| crystal | symmetry | system | theory | remark | result | observed |
|---|---|---|---|---|---|---|
| chalcopyrite CuInTe2 | - | (110) slab, 4.4 Å film | DFT (LDA) | - | electron affinity (EA) 4.08 eV | - |
| BaSrZnTeO6 | F-43m | - | PBEsol+U | doubtful | ε(0) 22.3 | - |
| orthorhombic ordered Mo0.75W0.25Si2 | Immm, No. 71 | - | DFT-PBE | doubtful: it includes the strain energy of another functional's geometry | E_f -0.41 eV/atom | - |
| tetragonal ordered Hf0.5Zr2.5SiO8 | I-4m2, No. 119 | - | LAK | doubtful: it includes the strain energy of another functional's geometry | E_f -3.60 eV/atom | - |
| rhombohedral CdMnSeTe | R3m, No. 160 | (11-20) slab, 6.5 Å film | DFT-PBEsol | not the ground state | electron affinity (EA) 4.54 eV | - |
| Ta2NbN3 | P-62m | (10-10) surface, 4.5 Å film | PET-MAD-S 1.6 (machine-learned potential) | - | specific surface energy 3.28 J m-2 | - |
| trigonal ordered HgS0.5Se0.5 | P3m1, No. 156 | (11-20) slab, 6.4 Å film | hybrid DFT (HSE06) | - | ionisation energy 6.19 eV | - |
| hexagonal La2O2S | - | (10-11) slab, 6.2 Å film | DFT (LDA) | doubtful: it includes the strain energy of another functional's geometry | specific surface energy 0.74 J m-2 | - |
| monoclinic MgTiO3 | C2/m, No. 12 | - | DFT-PBEsol | without LO-TO splitting | highest Γ-point phonon frequency 839 cm⁻¹ | MgTiO3 (R-3): highest zone-centre phonon 714 cm⁻¹ (powder, 293 K, Raman spectroscopy) |
| trigonal CaZn2As2 | P-3m1, No. 164 | (10-11) slab, 12.9 Å film | PET-OMAD-S (machine-learned potential) | - | specific surface energy 0.83 J m-2 | - |
| trigonal ordered Ga0.5Al0.5P | P3m1, No. 156 | (11-20) slab, 7.8 Å film | revPBE+D3 | - | electron affinity (EA) 3.68 eV | - |
| CuAlGe2P4 | I-4 | - | DFT-PBE | - | calculated max. energy gap near E_F 0.812 eV; calculated HOMO-LUMO energy gap ΔE_HL 0.812 eV | - |
| ZrTi4N5 | C2/m | (100) surface, 8.8 Å film | DFT-PBEsol | - | work function Φ 3.85 eV | - |
| CuPt-ordered InP0.5As0.5 | - | (11-20) slab, 4.2 Å film | hybrid DFT (HSE06) | - | calculated band gap 2.30 eV | - |
| orthorhombic ordered Zr0.5Ti0.5O2 | Pmc21, No. 26 | - | DFT-PBEsol | - | cell parameter a 3.854 Å; cell parameter along the b axis 9.362 Å; length of lattice vector c 6.126 Å; crystal density 3.052 g/cm3; average nearest-neighbour interatomic distance 1.894 Å; shortest interatomic distance d_min 1.782 Å | Zr0.5Ti0.5O2 (orthorhombic, Pbcn): density 5.15 g/cm³ (theoretical density from unit cell) |
| PtIr2PdGe2Si2 | Pm | - | DFT-PBEsol | - | crystal density 12.27 g/cm3; average nearest-neighbour interatomic distance 2.421 Å; cell parameter a 5.480 Å; cell parameter along the b axis 3.589 Å; length of lattice vector c 6.108 Å; lattice parameter β (conventional cell) 90.29 deg | - |